calcium hexaboride (CaB6) [Pm-3m, No. 221] / PBEsol / atomic volume: 10.1 Å^3/atom [expt.: volume = 10.21 Å³/atom (diffraction)]
RbPdIn [F-43m], at 1.5 GPa / PBE / atomic volume: 30.2 Å^3/atom
Sn3SiC2 [P3m1] / LDA / atomic volume: 17.8 Å^3/atom
In3GaSe4 [P3m1] / MACE-MPA-0+D3(BJ) (machine-learned potential) / atomic volume: 28.9 Å^3/atom
GeN8Si2SnZn4 [P1, No. 1], ε_biax = -2% in the (001) plane / PBE / atomic volume: 11.4 Å^3/atom
octalithium stannate (Li8SnO6) [R-3, No. 148] / PBEsol / atomic volume: 8.8 Å^3/atom [expt.: volume = 8.77 Å³/atom (diffraction)]
ordered NbW0.5Mo0.5 [Cmm2, No. 35], uniaxially strained by +1.6% along [100] / PBE / atomic volume: 17.0 Å^3/atom
ordered InP0.5As0.5 [Cm, No. 8], uniaxially strained by +2% along [100] / GFN1-xTB (tight binding) / atomic volume: 27.4 Å^3/atom